Crystal, Symmetry, Case, lab value, Theory, Remark, Result
NbTaAg2O6, "R-3, rhombohedral", "neutral tantalum on the niobium site, 40-atom simulation cell", -, DFT (LDA), -, calculated maximum gap around the Fermi energy 1.375 eV; calculated gap between the highest occupied and lowest unoccupied levels 1.375 eV
GeSi2N4, "Pm, monoclinic", -, -, SCAN, -, calculated maximum gap around the Fermi energy 4.118 eV; calculated gap between the highest occupied and lowest unoccupied levels 4.118 eV
β-BiI, -, "tellurium atom occupying an iodine lattice site (site 2 of 2), site fraction 1/12", undoped BiI (C2/m): band gap = 0.09 eV (ARPES), r²SCAN+D3(BJ), "doubtful: the moment doesn't fit the electron count, so bands are partly filled on this k-mesh", calculated maximum gap around the Fermi energy 0.680 eV; calculated gap between the highest occupied and lowest unoccupied levels 0.000 eV
AlZn2CuSe4, "I-42m, tetragonal", -, -, DFT-PBE, -, calculated maximum gap around the Fermi energy 0.821 eV; calculated gap between the highest occupied and lowest unoccupied levels 0.821 eV
MnS, "R-3m, rhombohedral", "phosphorus atom occupying a sulfur lattice site, site fraction 1/14", -, DFT-PBEsol, -, calculated maximum gap around the Fermi energy 0.282 eV; calculated gap between the highest occupied and lowest unoccupied levels 0.000 eV
rhombohedral Ca3SiO5, -, -, -, DFT-HSE06, -, calculated maximum gap around the Fermi energy 4.826 eV; calculated gap between the highest occupied and lowest unoccupied levels 4.826 eV
wurtzite AlAs, -, -, "AlAs (cubic, F-43m): band gap = 2.16 eV (indirect)", DFT-HSE06, -, calculated maximum gap around the Fermi energy 2.402 eV; calculated gap between the highest occupied and lowest unoccupied levels 2.402 eV
2H-WSe2, P63/mmc, -, band gap = 1.22 eV (indirect), r²SCAN+rVV10, -, calculated maximum gap around the Fermi energy 1.128 eV; calculated gap between the highest occupied and lowest unoccupied levels 1.128 eV
In2GaAl2P5, Cm, "Si substituting for P (site 3 of 5), 1 in 15", -, DFT-PBEsol, -, calculated maximum gap around the Fermi energy 1.071 eV; calculated gap between the highest occupied and lowest unoccupied levels 0.000 eV
PbSi2C3, Imm2, "P substituting for Si, 1 in 10", -, DFT-PBE, -, calculated maximum gap around the Fermi energy 0.445 eV; calculated gap between the highest occupied and lowest unoccupied levels 0.000 eV
Mg3Pb2As2O2, "I4/mmm, tetragonal", -, -, DFT-HSE06, -, calculated maximum gap around the Fermi energy 0.463 eV; calculated gap between the highest occupied and lowest unoccupied levels 0.463 eV
α-FeBiO3, -, "silicon atom occupying a bismuth lattice site, site fraction 1/6", -, r²SCANh, doubtful, calculated maximum gap around the Fermi energy 1.244 eV